First-principles data

crystal & space group & system & functional & remark & result & measured \\
\hline
ZnMgO$_2$ & P4/mmm & +1% uniaxial deformation along [110] & PET-OMAD-S (machine-learned potential) & - & E$_{strained}$ − E$_{unstrained}$ 0.556 meV atom⁻¹; tension-positive uniaxial stress 1.837 GPa & - \\
NaBaAgSnSe4 & I-4 & - & r²SCAN+rVV10 & - & cell volume per atom 28.5 Å³ per atom & - \\
Al$_3$Ni$_2$Ti & P$\bar{3}$m1 & using the CoNi$_2$Al$_3$ cell parameters & HSE03 & - & density of electronic states g(E) within roughly 0.2 eV on either side of the Fermi level 0.397 states/eV per atom & - \\
ScRbO$_2$ & P6$_3$/mmc & uniaxial [1$\bar{1}$00] strain of +2%, laterally clamped & DFT (PBEsol) & - & E$_{strained}$ − E$_{unstrained}$ 3.790 meV atom⁻¹; tension-positive uniaxial stress 4.154 GPa & - \\
Y2Zn6Sn & P-3m1 & - & PET-MAD-S 1.6 (machine-learned potential) & - & bulk elastic modulus 74 GPa & - \\
Al$_3$CoIr$_2$Ti$_3$ & P$\bar{6}$2m & - & DFT (r2SCAN) & - & net magnetic moment μ 0.05 μB per atom & - \\
AgCsSiF$_6$ & P312 & - & DFT (r2SCAN) & - & m$_e$* 0.68 m0 & - \\
TiSr$_2$O$_3$F$_2$ & P4/nmm & - & HLE17 & - & calculated E$_{gap}$ 2.32 eV & band gap 3.36 eV (powder, 295 K, diffuse reflectance) \\
Lu$_2$S$_2$Te & P$\bar{3}$m1 & using the La$_2$S$_2$Te cell parameters & optB88-vdW & doubtful: the cell isn't fully relaxed & calculated E$_{gap}$ 1.48 eV & - \\
V4ZnGeC2 & P-6m2 & - & DFT (PBEsol) & - & bulk elastic modulus 186 GPa & - \\
hexagonal Sb$_2$Te & P$\bar{3}$m1 & +2% isotropic strain within the (0001) plane & r²SCAN+D3(BJ) & - & density of electronic states g(E) within roughly 0.2 eV on either side of the Fermi level 0.061 states/eV per atom; E$_{strained}$ − E$_{unstrained}$ 5.926 meV atom⁻¹; mean in-plane normal stress in the tension-positive convention 1.508 GPa & - \\
K2Cu2SSe & Amm2 & - & MACE-MPA-0+D3(BJ) (machine-learned potential) & - & bulk elastic modulus 22 GPa & - \\